DFT results

Task: estimate the GFN1-xTB (tight binding) result for HfSi5N8 [R-3m, No. 166].
Answer: elastic Debye temperature 829.5 K

Q: What does optB86b-vdW give for the calcium nickel oxide CaNi4O8 [R-3m, No. 166]?
A: The density of states within about 0.4 eV of the Fermi level is 0.516 states/eV per atom, the spin polarisation near the Fermi level is 38.41 % and the largest spin moment on one atom is 1.284 μB.

Experimentally, SbNbO4 (Pna21) has a volume of 13.47 Å³/atom (diffraction).
Task: estimate the MACE-MPA-0 (machine-learned potential) result for SbNbO4 [P-4m2, No. 115].
Answer: volume 12.3 Å³/atom

Task: estimate the vdW-DF-C09 result for In3AsSb2 [Imm2, No. 44].
Answer: volume 32.9 Å³/atom

Q: What does PBEsol+D3 give for CaSO4 [F-43m] (at 3 GPa)?
A: The calculated band gap is 5.33 eV.

Q: What does WC give for Ga2GeSiO7 [Cm] (remark: doubtful: it includes the strain energy of another functional's geometry)?
A: The energy of formation is -2.01 eV/atom.

Task: estimate the vdW-DF-C09 result for Mg2SnGeO6 [R3, No. 146] ([1-100] axis strained uniaxially by +1.6%) (remark: doubtful).
Answer: hole mass (harmonic mean over directions) 1.905 m_e

Task: estimate the DFT-PBEsol result for PbCdSeTe [R3m, No. 160] ([0001] axis strained uniaxially by -1.6%) (remark: without LO-TO splitting).
Answer: top optical phonon 132 cm-1

Task: estimate the SevenNet-l3i5 (machine-learned potential) result for intermetallic PdPt5 [P-6m2, No. 187].
Answer: shear modulus (Hill average) 58.55 GPa, Young's modulus (Hill average) 161.0 GPa, elastic constant C11 321.4 GPa, elastic constant C12 196.5 GPa, elastic constant C13 155.5 GPa and elastic constant C33 287.2 GPa

Q: What does Stillinger-Weber (force field) give for CdZn3S3Se [R3m, No. 160] (+3% (0001) biaxial strain, out-of-plane dimension fixed)?
A: The energy relative to the unstrained cell is 20.84 meV/atom and the mean in-plane stress, positive in tension is 4.785 GPa.

Q: What does PET-OMat-S (machine-learned potential) give for the yttrium nickel aluminum sulfide Y3NiAlS7 [P63, No. 173] (-2% (0001) biaxial strain) (remark: not the ground state)?
A: The volume is 19.9 Å³/atom.

Q: What does DFT-PBEsol give for an atomically thin sheet of SnPtSe2S2 (isotropic in-plane strain of +3%) (remark: without LO-TO splitting)?
A: The top optical phonon is 317 cm-1.

Experiment gives unstrained CuCl (F-43m) a highest zone-centre phonon of 173 cm⁻¹ (single crystal, 80 K, Raman).
Task: estimate the DFT-PBEsol result for nantokite (copper(I) chloride) (-1.5% (110) biaxial strain) (remark: without LO-TO splitting).
Answer: top optical phonon 203 cm-1

Task: estimate the DFT-PBE result for the indium gallium aluminum phosphide In2GaAl2P5 [Cm, No. 8] (-2% (001) biaxial strain).
Answer: hole mass (harmonic mean over directions) 0.253 m_e, energy relative to the unstrained cell 7.442 meV/atom and mean in-plane stress, positive in tension -2.654 GPa

Task: estimate the TPSS result for La2ScFeO6 [P4/mmm].
Answer: net moment 0.22 μB/atom

In experiments on SiC (phase not stated), the formation enthalpy is -65.3 kJ/mol, or -0.338 eV/atom (298 K, marked uncertain).
Q: What does LAK give for wurtzite silicon carbide (initially wurtzite) (remark: doubtful: it includes the strain energy of another functional's geometry)?
A: The energy of formation is -0.30 eV/atom.

Q: What does DFT-HSE06 give for the calcium strontium titanium oxide CaSrTi2O6 [P4mm, No. 99]?
A: The calculated band gap is 3.31 eV.

Q: What does HSE06@PBE give for CaAu2O4 [I41/a] (on the lattice of SrAu2O4)?
A: The calculated smallest direct gap is 3.205 eV.

Q: What does DFT-PBE give for CrZrCN [R3m, No. 160] (remark: not the ground state)?
A: The density is 6.503 g/cm³, the mean distance to the nearest neighbour is 2.165 Å, the lattice constant a is 3.181 Å, the lattice constant c is 14.79 Å and the mean distance from the Zr site to its 6 nearest neighbours is 2.272 Å.

Task: estimate the SevenNet-0 (machine-learned potential) result for intermetallic CoNiAl [F-43m, No. 216].
Answer: energy of formation -0.01 eV/atom

Q: What does DFT-r2SCAN give for the platinum cobalt vanadium silicide PtCo3V2Si2 [Pm, No. 6]?
A: The mean distance from the V site to its 8 nearest neighbours is 2.505 Å.

Task: estimate the DFT (LDA) result for the vanadium tungsten silicide VWSi2 [Pmmm, No. 47].
Answer: calculated band gap 0.00 eV

Task: estimate the HSE06@PBE result for Cd6S3Se2Te [Cm, No. 8].
Answer: calculated smallest direct gap 1.288 eV

In experiments on CdV2O6 (C2/m) at ambient pressure, the volume is 12.01 Å³/atom (diffraction).
Q: What does DFT-PBE give for CdV2O6 [Fm-3m] (at 10 GPa)?
A: The volume is 11.1 Å³/atom.